{"compound": "MnNbZn4", "space_group": "F-43m", "method": "PBEsol", "cell volume per atom [A^3/atom]": 13.8}
{"compound": "Pt2PbSi2", "space_group": "P6_3/mmc", "method": "PET-MAD-S 1.6 (machine-learned potential)", "cell volume per atom [A^3/atom]": 18.5}
{"compound": "Ti5Al4", "space_group": "P6_3/mcm", "method": "PET-OMat-S (machine-learned potential)", "cell volume per atom [A^3/atom]": 16.4}
{"compound": "Hg4SrAs2", "space_group": "R-3m", "method": "r²SCAN", "cell volume per atom [A^3/atom]": 25.5}
{"compound": "Rb2LaLuTe4", "space_group": "P2/m", "method": "MS1", "cell volume per atom [A^3/atom]": 39.4}
{"compound": "Cu5Zn4In", "space_group": "P4/mmm", "method": "MACE-MPA-0 (machine-learned potential)", "cell volume per atom [A^3/atom]": 13.8}
{"compound": "YAgO3", "space_group": "R-3c", "method": "PBEsol", "cell volume per atom [A^3/atom]": 12.3}
{"compound": "Zr2OsSi2", "space_group": "C2/m", "method": "HSE06", "cell volume per atom [A^3/atom]": 16.9}
{"compound": "TiRu3", "space_group": "Pm-3m", "method": "MS-PBEl", "cell volume per atom [A^3/atom]": 14.0}
{"compound": "molybdenum trioxide", "space_group": "Cmcm", "observed": "MoO3 (Pnma): volume 12.69 Å³/atom (diffraction)", "method": "rev-vdW-DF2", "cell volume per atom [A^3/atom]": 12.7}
{"compound": "MgGa2", "space_group": "I4/mmm", "observed": "MgGa2 (P63/mmc): volume 19.01 Å³/atom (diffraction)", "method": "LDA", "cell volume per atom [A^3/atom]": 18.1}
{"compound": "Sc3Zn2In", "space_group": "P4/mmm", "method": "r²SCAN", "cell volume per atom [A^3/atom]": 19.8}
{"compound": "K2N2F", "space_group": "C2/m", "method": "PBEsol", "remark": "doubtful: two programs disagree under PBEsol", "cell volume per atom [A^3/atom]": 18.1}
{"compound": "FeCo2Pd", "space_group": "P3m1", "method": "PBEsol", "cell volume per atom [A^3/atom]": 11.9}
{"compound": "Ti4AuAsP2", "space_group": "P-6m2", "method": "MACE-MPA-0 (machine-learned potential)", "cell volume per atom [A^3/atom]": 16.8}
{"compound": "Li2MgSiS2Te2", "space_group": "C2", "method": "r²SCAN", "cell volume per atom [A^3/atom]": 24.8}
{"compound": "vanadium monotelluride", "space_group": "Cmcm", "system": "(001) plane strained biaxially by -2%", "observed": "unstrained VTe (P63/mmc): volume 20.61 Å³/atom (diffraction)", "method": "MACE-MPA-0+D3(BJ) (machine-learned potential)", "cell volume per atom [A^3/atom]": 20.1}
{"compound": "NaSbS2", "space_group": "P4/mmm", "observed": "NaSbS2 (P-1): volume 23.95 Å³/atom (diffraction)", "method": "PBEsol", "cell volume per atom [A^3/atom]": 20.9}
{"compound": "HfNi4S4", "space_group": "I-42m", "method": "PBEsol", "cell volume per atom [A^3/atom]": 16.0}
{"compound": "W3VS8", "space_group": "P-6m2", "method": "LDA", "remark": "doubtful", "cell volume per atom [A^3/atom]": 16.6}
{"compound": "Fe7Ni", "space_group": "Pmmm", "system": "(001) plane strained biaxially by -0.75%", "method": "r²SCAN", "cell volume per atom [A^3/atom]": 11.5}
{"compound": "Pt5CuSi", "space_group": "P4/mmm", "method": "HISS+SOC", "cell volume per atom [A^3/atom]": 14.8}
{"compound": "PbZnTe2", "space_group": "R3m", "system": "(0001) plane strained biaxially by +2%", "method": "HSE06+D3", "cell volume per atom [A^3/atom]": 35.7}
{"compound": "W6CoPtNi4", "space_group": "Amm2", "method": "OFR2", "cell volume per atom [A^3/atom]": 13.3}
{"compound": "SiGe2P4", "space_group": "P2_1/m", "method": "r²SCAN", "cell volume per atom [A^3/atom]": 22.8}
{"compound": "D023 Pd3In", "method": "r²SCAN", "cell volume per atom [A^3/atom]": 16.1}
{"compound": "C10O10Mn2", "space_group": "C2/c", "observed": "volume 16.10 Å³/atom (diffraction)", "method": "r2SCAN+rVV10", "cell volume per atom [A^3/atom]": 14.3}
{"compound": "titanium", "space_group": "Pm-3n", "observed": "Ti (P63/mmc): volume 17.66 Å³/atom (diffraction)", "method": "PBEsol", "cell volume per atom [A^3/atom]": 16.7}
{"compound": "Sc3TiPd4", "space_group": "I4/mmm", "system": "(001) plane strained biaxially by -2%", "method": "r²SCAN", "cell volume per atom [A^3/atom]": 17.2}
{"compound": "LuIn2", "space_group": "P6/mmm", "method": "r2SCAN+SOC", "cell volume per atom [A^3/atom]": 24.0}
{"compound": "Ta2Ni3", "space_group": "P4/nmm", "system": "(001) plane strained biaxially by +1%", "method": "LDA", "cell volume per atom [A^3/atom]": 12.9}
{"compound": "Sc8ZrN6", "space_group": "R-3", "system": "under 4.5 GPa pressure", "method": "r²SCAN", "cell volume per atom [A^3/atom]": 13.8}